Computed values

According to PET-MAD-S 1.6 (machine-learned potential), TlGaAlSb3 in P3m1 (remark: without LO-TO splitting) has a top optical phonon of 315 cm-1.
At the r2SCAN+D3(BJ)-ATM level, titanium dioxide (TiO2) in Fd-3m, #227 (remark: without LO-TO splitting) shows a top optical phonon of 1013 cm-1. Experiment gives TiO2 (rutile, P42/mnm) a highest zone-centre phonon of 826 cm⁻¹ (Raman).
According to r2SCAN meta-GGA, Bi1 I1 Na1 P1 in R3m, #160 (remark: without LO-TO splitting) has a top optical phonon of 265 cm-1.
At the DFT-LDA level, Si2GeSn in P-4m2 (remark: without LO-TO splitting) shows a top optical phonon of 379 cm-1.
According to SevenNet-0 (machine-learned potential), SnSi3 in Pmn21 (on the lattice of GeSi3) (remark: without LO-TO splitting) has a top optical phonon of 494 cm-1.
At the DFT (PBEsol) level, α-cesium chloride in Pm-3m, #221 (under biaxial strain of -1% in the (111) plane) (remark: without LO-TO splitting) shows a top optical phonon of 100 cm-1. Experimentally, CsCl (Pm-3m) has a highest zone-centre phonon of 101 cm⁻¹ (film, far-infrared transmission).
According to r2SCAN meta-GGA, hafnium germanate (HfGeO4) in Cmmm, #65 (remark: without LO-TO splitting) has a top optical phonon of 826 cm-1.
According to r2SCAN+rVV10, Al1 As1 Ga1 Sb1 in R3m, #160 (remark: without LO-TO splitting) has a top optical phonon of 328 cm-1.